DFT results

* rhombohedral aluminum carbide, -1.2% [11-20] uniaxial strain: DFT (PBEsol) (remark: without LO-TO splitting) maximum zone-center phonon frequency (no LO-TO splitting) 856 1/cm [expt.: Al4C3 (R-3m): highest zone-centre phonon = 864 cm⁻¹ (the highest of six Raman-active modes, at room temperature, by Raman spectroscopy, on a powder)]
* germylsodium [R3m]: hybrid DFT (HSE06) calculated lowest direct bandgap 3.261 eV
* LiClF2 [R-3m]: WC calculated lowest direct bandgap 1.571 eV
* Ta3B4 [Immm]: PET-OMat-S (machine-learned potential) lowest zone-center optical phonon frequency (negative if imaginary) 140.6 1/cm
* Cu3VS2Te2 [Cmm2]: DFT (r2SCAN) (remark: without LO-TO splitting) maximum zone-center phonon frequency (no LO-TO splitting) 433 1/cm
* NaBa2AgBr6 [R3], at 1 GPa: DFT (PBEsol) lowest zone-center optical phonon frequency (negative if imaginary) 40.67 1/cm, mean high-frequency relative permittivity 3.672, polarization-averaged long-wavelength refractive index 1.916, ne − no -0.040
* ordered MgS0.5Se0.5 [P-4m2]: hybrid DFT (HSE06) calculated lowest direct bandgap 3.856 eV
* W4SiC2P [P-6m2]: PET-OMAD-S (machine-learned potential) elastic stiffness constant C44 157.1 GPa, Poisson's ratio (Voigt–Reuss–Hill average) 0.343, longitudinal sound velocity vl (polycrystalline) 5.032 km/s, polycrystalline shear wave velocity 2.462 km/s, elastic Debye temperature θD 353.7 K
* Ti2GaGe3 [Amm2], +1.6% biaxial strain in the (001) plane: r2SCAN+SOC mean atomic volume 16.2 Å3/atom
* InGa2As3 [C222_1]: PET-OMat-S (machine-learned potential) κl,avg (300 K) 13.18 W/m·K, isotopically pure lattice thermal conductivity κ_pure at 300 K, averaged over x, y and z 13.25 W/m·K
* Ag3Au3TaNbS8 [C222]: r2SCAN+D3(BJ) mean high-frequency relative permittivity 5.630, polarization-averaged long-wavelength refractive index 2.373
* Sr3OTe2 [P-3m1]: DFT (PBEsol) mean atomic volume 28.7 Å3/atom
* lanthanum yttrium oxide [P3m1], -2.25% biaxial strain in (0001), no Poisson relaxation: PET-OMat-S (machine-learned potential) E_strain 17.12 meV/atom, mean in-plane stress σ∥ (positive = tensile) -8.399 GPa
* MgCd2SeSTe [Cm], biaxial ε∥ = +2%, (001) plane: DFT (r2SCAN) (remark: without LO-TO splitting) maximum zone-center phonon frequency (no LO-TO splitting) 320 1/cm
* Cd2ScBiO6 [R3]: DFT (PBEsol) lowest zone-center optical phonon frequency (negative if imaginary) 90.11 1/cm
* V5Cr [P4/mmm]: hybrid DFT (HSE06) lowest zone-center optical phonon frequency (negative if imaginary) -124.3 1/cm
* NbW [Fd-3m], -3% uniaxial strain along [001], other dimensions held: hybrid DFT (HSE06) (remark: without LO-TO splitting) maximum zone-center phonon frequency (no LO-TO splitting) 272 1/cm
* 4H-SiC [P63mc], +1.5% biaxial strain in the (10-10) plane: EDIP (force field) mean atomic volume 10.6 Å3/atom [expt.: unstrained SiC (R3m): volume = 10.35 Å³/atom (diffraction)]
* MoIr3 [P63/mmc]: SOGGA11 electronic density of states near the Fermi level (within about 0.4 eV) 0.653 states/eV per atom
* IBrCl2 [P-1]: rVV10 E_f -0.49 eV/atom
* BaCdSe2 [P6_3/mmc]: DFT (PBEsol) mean atomic volume 27.7 Å3/atom
* Sc4In2C [I4/mmm]: DFT (PBEsol) electronic density of states near the Fermi level (within about 0.2 eV) 0.674 states/eV per atom
* niobium carbide [P-6m2]: DFT-LDA calculated bandgap energy 0.00 eV [expt.: NbC (Fm-3m): band gap = 0 eV (a metal, no gap)]
* calcium nitride fluoride [R-3m]: DFT (PBEsol) lowest zone-center optical phonon frequency (negative if imaginary) 133.4 1/cm, κl,avg (300 K) 4.992 W/m·K, lattice thermal conductivity perpendicular to the c axis at 300 K 6.021 W/m·K, lattice contribution to the c-axis thermal conductivity at 300 K 2.935 W/m·K, isotopically pure lattice thermal conductivity κ_pure at 300 K, averaged over x, y and z 5.041 W/m·K
* ordered Au4Sn0.5Si0.5 [P-42m]: DFT (r2SCAN) (remark: doubtful: the cell and its end members may not have kept one structure) Au4Si–Au4Sn mixing energy (I-42m endmembers as reference) 11.09 meV/atom
* MnAlSn [I4mm]: BEEF-vdW calculated lowest direct bandgap 0.521 eV
* InGaPSb [R3m]: PET-OMat-S (machine-learned potential) E_f -0.08 eV/atom
* Ta8AlGaGe2 [P422]: DFT (r2SCAN) electronic density of states near the Fermi level (within about 0.4 eV) 0.543 states/eV per atom
* AuBiS2 [R-3m], biaxial ε∥ = +0.75%, (0001) plane: PET-OMat-S (machine-learned potential) (remark: without LO-TO splitting) maximum zone-center phonon frequency (no LO-TO splitting) 372 1/cm
* TiAlO3 [R-3]: DFT (r2SCAN) electronic density of states near the Fermi level (within about 0.2 eV) 0.389 states/eV per atom, spin polarisation of the electronic states near the Fermi level 100 %, highest spin moment of any atom 0.730 μB
* In2AlN3 [Pm]: DFT (r2SCAN) mean atomic volume 13.7 Å3/atom
* Sr4Ir2Pt2C3N [Fmmm]: LAK electronic density of states near the Fermi level (within about 0.4 eV) 0.329 states/eV per atom